Simulation summary

compound, symmetry, system, measured, theory, remark, highest optical phonon frequency at Γ [cm⁻¹]
ZnS, "P3m1, #156", biaxially strained by -1% in the (11-20) plane, unstrained ZnS (F-43m): highest zone-centre phonon = 277 cm⁻¹ (Raman scattering at room temperature), r2SCAN meta-GGA, without LO-TO splitting, 347
CdGaBiTe, "R3m, #160", -, -, r2SCAN meta-GGA, without LO-TO splitting, 186
TaFeRh2, "P4/mmm, #123", -, -, r2SCAN meta-GGA, doubtful; without LO-TO splitting, 241
Bi2O2Te, "I4/mmm, #139", uniaxially strained by +1% along [001], -, PET-MAD-S 1.6 (machine-learned potential), without LO-TO splitting, 395